Calculated properties

1. K2Cd2OTe2 (I4/mmm): PBEsol theoretical direct band gap 1.14 eV
2. Zn2InCrS5 (Pc): r2SCAN+rVV10 density 4.09 g/cc, energy above the lowest-energy combination of other phases 50 meV per atom, E_coh 3.71 eV atom⁻¹
3. MgCo3Zn2 (R3m): r²SCAN heat of formation 0.01 eV atom⁻¹
4. W (Pm-3n): r²SCAN cell volume per atom 16.1 Å^3/atom; vs experiment: volume 16.42 Å³/atom (diffraction)
5. LiCrN2 (I-42d): r²SCAN density 3.28 g/cc, energy above the lowest-energy combination of other phases 135 meV per atom
6. PdTi4N3 (P6_3/mmc): r²SCAN cell volume per atom 11.1 Å^3/atom
7. Al4GeC2 (P6_3mc): the learned potential PET-MAD, at its own relaxed structure and not DFT's V_0 (MLIP-relaxed structure) 15.11 Å^3/atom, MLFF-predicted E_form after MLFF relaxation 0.010 eV atom⁻¹, ML-potential decomposition energy (negative if stable, all structures relaxed with the same potential) 145 meV per atom
8. Ba3H5 (P6_3/mcm): r²SCAN (remark: the magnetic order is undecided) magnetization M 0.11 μB/atom
9. Ca2Y2O5 (P2_1/m): r²SCAN magnetization M 0.00 μB/atom
10. NaCr5C9Se8 (C2/m): PBEsol cell volume per atom 17.1 Å^3/atom
11. ZrAg4As3 (Cmcm): r2SCAN+rVV10 density 8.50 g/cc, energy above the lowest-energy combination of other phases 127 meV per atom, E_coh 3.73 eV atom⁻¹, DOS(E_F) 0.33 per eV per atom
12. NiPd2 (Immm), double counting: fixed, bands: pbesol, kelvin: 600: PBEsol+DMFT at 600 K with a fixed double counting percentage of magnetic-ion-derived states at the poorer edge of the DMFT gap E_g, reported as 0 if E_g is zero or set by a wide band 0.00 %
13. Ba3HfSe5 (P-1): r²SCAN theoretical direct band gap 1.99 eV
14. Ba5CAs2 (P-3): r²SCAN (remark: the magnetic order is undecided) maximum atomic magnetic moment μ_max 0.14 Bohr magnetons, saturation magnetization 0.02 T, magnitude of the spin polarisation of the Fermi-level density of states 89 %
15. NaGaAl2As2Se2 (P-4m2): r²SCAN shear elastic modulus 14 GPa, modulus of elasticity in tension 38 GPa
16. Zn5O4 (P3m1): r²SCAN heat of formation -1.37 eV atom⁻¹
17. NiCu3 (Cmmm): r²SCAN cell volume per atom 11.2 Å^3/atom
18. HfWO5 (P-1): HSE06+D3 magnetization M 0.00 μB/atom
19. TmYMn2C2 (P-4m2): r²SCAN (remark: 4f moments left out) maximum atomic magnetic moment μ_max 2.88 Bohr magnetons, saturation magnetization 0.00 T, magnitude of the spin polarisation of the Fermi-level density of states 0.00 %, E(lowest non-FM order) − E(FM) -130 meV per magnetic atom
20. LiHoCdP2 (P3m1): r²SCAN cell volume per atom 20.1 Å^3/atom
21. Fe3H (P-4m2): r²SCAN maximum atomic magnetic moment μ_max 2.86 Bohr magnetons, saturation magnetization 2.42 T, magnitude of the spin polarisation of the Fermi-level density of states 34 %, E(lowest non-FM order) − E(FM) 102 meV per magnetic atom
22. Zr4V3CrAs4 (Pm), double counting: fixed, bands: pbesol, kelvin: 600: PBEsol+DMFT at 600 K with a fixed double counting percentage of magnetic-ion-derived states at the poorer edge of the DMFT gap E_g, reported as 0 if E_g is zero or set by a wide band 0.00 %
23. gadolinium gallium garnet (P-3m1): r²SCAN cell volume per atom 12.1 Å^3/atom; vs experiment: Gd3Ga5O12 (Ia-3d): volume 11.87 Å³/atom (diffraction)
24. Nb3Rh2As2 (P2_1/m): r2SCAN+rVV10 heat of formation -0.58 eV atom⁻¹
25. HgAs2 (P41212), (112) surface: r²SCAN surface energy γ 0.36 J/m2
26. GeSb2Se5 (P2_1/c): r2SCAN+rVV10 density 5.22 g/cc, E_coh 3.17 eV atom⁻¹
27. TiTa2AgZnSn2Ge (P4): r²SCAN maximum atomic magnetic moment μ_max 1.01 Bohr magnetons, saturation magnetization 0.01 T, magnitude of the spin polarisation of the Fermi-level density of states 5 %
28. Mn2FeCuN(102) surface (P4/mmm): r²SCAN surface energy γ 1.89 J/m2
29. GaTiSbO6 (Imm2): r2SCAN+rVV10 theoretical VBM–CBM gap 2.08 eV
30. NiTi7N8 (P21/m): r²SCAN (remark: the magnetic order is undecided) maximum atomic magnetic moment μ_max 0.77 Bohr magnetons, saturation magnetization 0.06 T, magnitude of the spin polarisation of the Fermi-level density of states 9 %, E(lowest non-FM order) − E(FM) 0.0 meV per magnetic atom
31. NbPt3Si (P4/nmm), compare: mixture: LDA against the same mixture relaxed again LDA energy relative to the mixture of competing phases 23 meV per atom
32. Fe2PdSb6 (Pnnm): r2SCAN+rVV10 maximum atomic magnetic moment μ_max 1.45 Bohr magnetons, saturation magnetization 0.00 T, magnitude of the spin polarisation of the Fermi-level density of states 0.00 %, E(lowest non-FM order) − E(FM) -35 meV per magnetic atom